Calculated properties

DFT (PBE) gives a substitutional As impurity at the O site (As_O) (next to 2 Rh and 1 Ru) in RhRuO₄ (P2₁/c, #14) (6.25% As substitution) a lattice constant a of 5.416 Å, a lattice constant b of 4.836 Å, a lattice constant c of 5.431 Å, a mean distance from the doped site to its 3 nearest neighbours of 2.155 Å and a change in volume per atom of 4.006 %.
DFT (PBE) predicts that the (100) facet of ordered NbAs₀.₅P₀.₅ (Imm2, #44) (t_film = 5.1 Å) has a surface energy of 2.38 J/m2.
HSE06 hybrid DFT gives CdBrCl (Pmm2, #25) a calculated band gap of 3.42 eV.
DFT (PBE) predicts that the (100) facet of orthorhombic PtSi (t_film = 5.6 Å) (remark: doubtful: it includes the strain energy of another functional's geometry) has a surface energy of 1.55 J/m2.
DFT-LDA predicts that Cu₇Ag₂Au₃ (P4̄m2, #115) (remark: doubtful) has a density of states within about 0.4 eV of the Fermi level of 0.247 states/eV per atom.
Experimentally, PbTe (Fm-3m) has a band gap of 0.3 eV (approximate). PBE0@PBE gives rock salt PbTe a calculated band gap of 1.59 eV.
DFT-LDA gives the (001) facet of La₂SO₆ (C2/c, #15) (t_film = 16.1 Å) an ionization energy of 5.13 eV.
DFT (PBE) predicts that a neutral Mo-on-W antisite (Mo_W) in ordered Mo₀.₈₇₅W₀.₁₂₅ (Im3̄m, #229) (32-atom simulation cell) has a density of states within about 0.4 eV of the Fermi level of 0.648 states/eV per atom.
r2SCAN meta-GGA gives a neutral missing Ti atom (v_Ti) (7-fold site) in Ti₂Ag₂SiGe (Pmn2₁, #31) (24-atom simulation cell) a density of states within about 0.4 eV of the Fermi level of 0.629 states/eV per atom.
rVV10 predicts that an isolated sheet of orthorhombic GeS (2L) has a cleavage energy of 0.53 J/m2.
DFT (PBE) gives the (112̄0) facet of ordered Cd₀.₅Zn₀.₅S (P3m1, #156) (t_film = 3.9 Å) an electron affinity of 3.63 eV.
r2SCAN meta-GGA gives a neutral H interstitial in BaPd2As2 (P4/mmm) (30-atom cell) a largest shift of a host atom of 0.134 Å.
Experiment gives bulk Zr0.5Ti0.5O2 (alloy, Pbcn) a band gap of 3.65 eV (diffuse reflectance at room temperature). HSE06 hybrid DFT predicts that the (100) facet of ordered Zr₀.₅Ti₀.₅O₂ (I4̄m2, #119) (t_film = 7.7 Å) has a calculated band gap of 4.64 eV.
r2SCAN meta-GGA predicts that the (110) facet of CuAu-type BiLi (t_film = 7.1 Å) has a mean distance to the nearest neighbour of 3.160 Å, a distance between the film's outermost nuclei of 4.749 Å and a shortest distance between two atoms of 3.149 Å.
PET-MAD-S 1.6 (machine-learned potential) predicts that Cu4BiAsP2S4 (Pm) has a shear modulus (Hill average) of 26.63 GPa, a Young's modulus (Hill average) of 70.88 GPa, a highest zone-centre vibration of the computed cell of 424.5 cm⁻¹ and an energy of mixing from Cu4BiAs3S4 and Cu4BiP3S4 in the Pm structure of 2.077 meV/atom.
MACE-MPA-0 (machine-learned potential) predicts that a neutral missing Si atom (v_Si) (site 1 of 3) in ordered Ge₁.₅Si₁.₅N₄ (Pm, #6) (28-atom host supercell, chemical potentials taken from the elemental phases) has a defect formation energy of 11.30 eV.
DFT-LDA gives a neutral W-on-Nb antisite (W_Nb) in WNbS₄ (P6̄m2, #187) (24-atom host supercell, chemical potentials taken from the elemental phases) (remark: doubtful: it includes the strain energy of another functional's geometry) a defect formation energy of 0.67 eV.
DFT (PBE) predicts that the (101̄0) facet of wurtzite ZnO (t_film = 8.5 Å) has a surface energy of 0.83 J/m2.
DFT (PBE) gives a neutral Zr-on-Si antisite (Zr_Si) in reidite (ZrSiO₄) (I4₁/a, #88) (24-atom host supercell, chemical potentials taken from the elemental phases) (remark: doubtful) a defect formation energy of -1.33 eV.
Stillinger-Weber (force field) predicts that zinc blende CdSe (F4̄3m, #216) has a highest zone-centre vibration of the computed cell of 259.7 cm⁻¹.
WC gives an isolated sheet of MoSeS (remark: doubtful: it includes the strain energy of another functional's geometry) an energy of mixing from MoSe2 and MoS2 as such sheets of -1.741 meV/atom.
HSE06 hybrid DFT predicts that the (0001) facet of β-Si₃N₄ (t_film = 4.4 Å) has an ionization energy of 6.64 eV.
r2SCAN+D4 predicts that a sheet of BiInSe2Te (R3m) (2 layers) (remark: doubtful) has an ionization energy of 5.57 eV.
r2SCAN meta-GGA gives Zn₂Cd₂S₃Te (P3m1, #156) (remark: doubtful: it includes the strain energy of another functional's geometry) an energy of formation of -0.72 eV/atom.
DFT-LDA gives the (001) facet of white tin (Sn) (t_film = 4.0 Å) (remark: doubtful) a density of states within about 0.2 eV of the Fermi level of 0.657 states/eV per atom.
DFT (PBE) gives AlInO₃ (R3m, #160) a lowest optical phonon at the zone centre (negative if imaginary) of 175.7 cm⁻¹.
rev-vdW-DF2 predicts that the (100) surface of Cu2GeTe3 (Imm2) (8.5 Å film) (remark: doubtful: it includes the strain energy of another functional's geometry) has a surface energy of 0.39 J/m2.
DFT (PBE) predicts that the (001) facet of orthorhombic NiGe (Pnma, #62) (t_film = 8.6 Å) has a work function of 4.18 eV.
In the lab, Co (Fm-3m) shows a mean surface energy of 2.282 J/m² (high temperature, near melting point). EAM (force field) gives the (001) facet of face-centered cubic Co (t_film = 8.8 Å) a surface energy of 2.42 J/m2.
DFT (PBE) predicts that a substitutional Hf impurity at the Y site (Hf_Y) (7-fold site) in LuY₂LaO₆ (Pm, #6) (1 of 6 replaced) (remark: doubtful) has a net spin moment of the cell of 0.000 μB and a largest spin moment on one atom of 0.000 μB.
DFT (PBEsol) predicts that In substituting for Ir in IrPt7 (Cmmm) (1 in 4) has a lattice constant a of 5.554 Å, a lattice constant b of 11.08 Å, a lattice constant c of 3.916 Å, a mean distance from the doped site to its 12 nearest neighbours of 2.791 Å and a change in volume per atom of 0.957 %.
PBE+D3(BJ) predicts that Mo substituting for W (site 2 of 2) in TaNbW2S8 (Pmm2) (1 in 4) (remark: doubtful) has a density of states within about 0.4 eV of the Fermi level of 0.421 states/eV per atom.